diplatinum silicide (space group P-62m) by DFT-LDA -> average volume per atom 14.1 A^3/atom; vs measured: Pt2Si (I4/mmm): volume = 15.49 Å³/atom (diffraction)
Hg2PbMgS4 (space group Cm) by SevenNet-l3i5 (machine-learned potential) -> average volume per atom 28.1 A^3/atom
ScMgS2 (space group R-3m) by r2SCAN meta-GGA -> average volume per atom 17.7 A^3/atom
Ta2Rh2In (space group I4/mmm) by PET-OMat-S (machine-learned potential) -> average volume per atom 17.2 A^3/atom
GaAlIn2P3As (space group Cm), -0.5% biaxial strain in the (010) plane by r2SCAN meta-GGA -> average volume per atom 23.4 A^3/atom
rock-salt titanium carbide, +1% uniaxial strain along [110] by r2SCAN meta-GGA -> average volume per atom 10.2 A^3/atom; vs measured: unstrained TiC (Fm-3m): volume = 10.13 Å³/atom (diffraction)
MgZn3S2Se2 (space group Pm) by DFT-LDA -> average volume per atom 21.1 A^3/atom
AlGa4YN6 (space group P3m1) by r2SCAN meta-GGA -> average volume per atom 12.2 A^3/atom
Au2GdSi2 (space group I4/mmm) by r2SCAN meta-GGA -> average volume per atom 18.5 A^3/atom; vs measured: volume = 18.30 Å³/atom (diffraction)
Co3TaTi4 (space group P4/mmm) by r²SCAN+rVV10 -> average volume per atom 13.9 A^3/atom
Lu3Sb2S (space group P-3m1) by r²SCAN+SOC -> average volume per atom 24.9 A^3/atom
Ni2VSi2 (space group I4/mmm) by HSE06 hybrid DFT -> average volume per atom 12.2 A^3/atom
SrLaZnNbO6 (space group P1) by r2SCAN meta-GGA (remark: doubtful) -> average volume per atom 12.8 A^3/atom
In2CuAuO4 (space group P-6m2), at 4 GPa by r2SCAN meta-GGA -> average volume per atom 13.8 A^3/atom
AlGa4NAs4 (space group R3m) by DFT (PBEsol) -> average volume per atom 20.3 A^3/atom
VTaLa2O8 (space group I-4m2) by vdW-DF-cx -> average volume per atom 15.9 A^3/atom
CoLaC2 (space group Amm2) by r2SCAN meta-GGA -> average volume per atom 13.6 A^3/atom
Zn3Hg2MgTe6 (space group P3m1) by vdW-DF3-opt1 -> average volume per atom 31.4 A^3/atom
MnSr2O2Cl2 (space group I4/mmm), -1.6% uniaxial strain along [001] by r2SCAN meta-GGA -> average volume per atom 18.4 A^3/atom
hexagonal tungsten carbide (space group P-6m2), +1.5% biaxial strain in the (11-20) plane by OFR2 -> average volume per atom 10.7 A^3/atom; vs measured: unstrained WC (P-6m2): volume = 10.38 Å³/atom (300 K, diffraction)
InSbGeSe4 (space group R3m) by r²SCAN+rVV10 -> average volume per atom 25.0 A^3/atom
Ag2LaMg2 (space group I4/mmm) by r²SCAN+SOC -> average volume per atom 23.9 A^3/atom
IrLaH6 (space group R-3m), -1.2% biaxial strain in the (11-20) plane by MACE-MPA-0 (machine-learned potential) -> average volume per atom 9.4 A^3/atom
Ti2NiAu (space group P4mm), -2.4% biaxial strain in the (100) plane by MACE-MPA-0 (machine-learned potential) -> average volume per atom 15.0 A^3/atom